Simulation summary

crystal & symmetry & system & expt. & method & calculated lowest direct band-gap energy E_dir [eV] \\
\hline
monoclinic Cs4Rb4ZnHgBi4 & No. 12 & 1 GPa & - & HSE06 hybrid DFT & 0.973 \\
rhombohedral zinc indium sulfide & No. 160 & - & band gap = 2.99 eV (single crystal, 91 K, optical absorption) & r2SCAN+D3(BJ) & 0.607 \\
monoclinic Sc2InSe4Cl & No. 12 & - & - & r2SCAN0 & 2.547 \\
monoclinic Se2Cl & No. 12 & - & - & B1WC & 1.791 \\